Formula; Space group; System; experiment; Theory; Remark; V/N [Å³/atom]
Ru3PtNiAl5; P4mm; -; -; SevenNet-l3i5 (machine-learned potential); -; 13.6
ZnAl2ZrN4; Pm; -; -; DFT-r2SCAN; -; 12.0
Sr2Os4GeP3; Amm2; -; -; MACE-MPA-0 (machine-learned potential); -; 19.1
Al6Si5; R-3c; uniaxial [0001] strain of +1%; -; DFT-PBEsol; -; 19.1
Pt3Al; Pm-3m; -2% biaxial strain in the (111) plane; -; LAK; -; 14.8
In2LaPt; Cmcm; -; -; DFT-HSE06; -; 23.7
NbCr2MnO8; Cm; -; -; DFT-PBEsol; -; 11.5
selenium dioxide; P2_1; -; SeO2 (P42/mbc): volume 14.65 Å³/atom (173 K, diffraction); rev-vdW-DF2; -; 15.2
C6H12N2O4; P-1; -; volume 8.17 Å³/atom (120 K, diffraction); rVV10; -; 8.0
ordered CdS0.25Se0.75; Pmm2; -; -; DFT-HSE06; -; 28.1
LaNiSb; P6_3/mmc; -; -; rMS-RPBEl; -; 23.6
Cs2ScI5; P4/mmm; uniaxial [001] strain of -0.75%; -; DFT-HSE06; -; 51.5
HfZrCo2Zn2; Amm2; -; -; DFT-PBEsol; -; 14.7
In6TaVO8; Pmm2; -1.6% biaxial strain in the (001) plane; -; DFT-HSE06; -; 19.7
Ti2Ni3; Cmcm; -; -; DFT-PBEsol; -; 12.4
xenon; Fm-3m; at a pressure of 4 GPa; -; r2SCAN+D3(BJ); -; 42.1
Fe2Co4Pd; R3m; -; -; DFT-PBEsol; -; 11.4
C4H3Cl2NS; P21/c; -; volume 15.05 Å³/atom (293 K, diffraction); r2SCAN+D3(BJ); -; 14.3
SnIn2Se4; R-3m; -; -; r2SCAN+rVV10; doubtful: two programs disagree under rev-vdW-DF2; 26.0
Ru2Co5Ni; I4/mmm; -; -; DFT (LDA); -; 10.7
Au4Li3; Immm; -; -; DFT-r2SCAN; -; 15.5
nickel; R-3m; -; Ni (Fm-3m): volume 10.94 Å³/atom (293 K, diffraction); DFT-HSE06; -; 11.3
Rb3RhO4; I4/mmm; uniaxial [100] strain of -1%; -; DFT-PBEsol; -; 19.2
K2UO4; Cmmm; -; K2UO4 (I4/mmm): volume 17.62 Å³/atom (diffraction); DFT-PBEsol; -; 21.0